DFT results

PtAu (P-6m2), +1% uniaxial strain along [0001] / DFT-r2SCAN / cell volume per atom: 16.5 Å^3/atom
ordered Ge0.75Si0.25 (P-6m2, hexagonal), uniaxially strained by -1% along [0001] / DFT-PBE / cell volume per atom: 22.9 Å^3/atom
MgCdNF (P3m1, trigonal), at 1.5 gigapascals / MACE-MPA-0 (machine-learned potential) / cell volume per atom: 15.8 Å^3/atom
ordered Ge1.5Si1.5N4 (C2, monoclinic), uniaxially strained by +2.4% along [001] / DFT-PBEsol / cell volume per atom: 10.5 Å^3/atom
beta-CrPO4 / MACE-MPA-0 (machine-learned potential) (remark: not the ground state) / cell volume per atom: 10.8 Å^3/atom [experimental value: CrPO4 (Imma): volume = 11.74 Å³/atom (diffraction)]
ordered In0.5Al0.25Ga0.25P0.75As0.25 (Cm, monoclinic) / DFT-PBEsol / cell volume per atom: 23.3 Å^3/atom
CuPt-ordered InP0.5As0.5, (10-10)-plane biaxial strain: +3% / GFN1-xTB (tight binding) / cell volume per atom: 28.0 Å^3/atom
zinc selenide (Zn3Se2) (P4mm, tetragonal) / PET-OMat-S (machine-learned potential) / cell volume per atom: 31.3 Å^3/atom